Q: What does HSE06 give for calcite-type zinc(II) carbonate?
A: The calculated band gap is 5.83 eV.

Q: What does HSE06 give for pyrochlore Lu₂Ru₂O₇?
A: The calculated band gap is 1.56 eV.

Task: estimate the HSE06 result for Hg(CN)₂ (No. 122).
Answer: calculated band gap 5.98 eV

Task: estimate the HSE06 result for GeS2F12 (Pnnm).
Answer: calculated band gap 7.25 eV

Task: estimate the HSE06 result for ZnSbO2Cl (P21/m).
Answer: calculated band gap 3.90 eV

Task: estimate the HSE06 result for MgCdSeS (Pna21).
Answer: calculated band gap 2.89 eV

Q: What does r2SCAN+rVV10 give for NbFeSi (No. 62)?
A: The calculated band gap is 0.00 eV.

Task: estimate the r2SCAN+D4 result for GeSbTe₃ (No. 162) (without spin polarization).
Answer: calculated band gap 0.33 eV

Task: estimate the r2SCAN result for TaRu₃ (No. 187).
Answer: calculated band gap 0.00 eV

In experiments on Ni3Si (Pm-3m), the band gap is 0 eV (metallic, no gap).
Task: estimate the r2SCAN result for trinickel silicide (No. 194).
Answer: calculated band gap 0.00 eV

Task: estimate the evGW0 result for CaZrN₂ (No. 166).
Answer: calculated band gap 1.53 eV

Task: estimate the HSE06 result for TaTe4I (P-1).
Answer: calculated band gap 0.68 eV

Task: estimate the HSE06 result for Be₂GeSiP₄ (No. 82).
Answer: calculated band gap 1.56 eV

Experiment gives BP (F-43m) a band gap of 2.2 eV (powder, optical spectroscopy).
Task: estimate the HSE06 result for zinc blende boron monophosphide.
Answer: calculated band gap 1.96 eV

Task: estimate the HSE06 result for NaErTi₂O₆ (No. 31) (remark: 4f levels left out).
Answer: calculated band gap 4.09 eV

Task: estimate the r2SCAN result for AuZnGa (No. 216).
Answer: calculated band gap 0.00 eV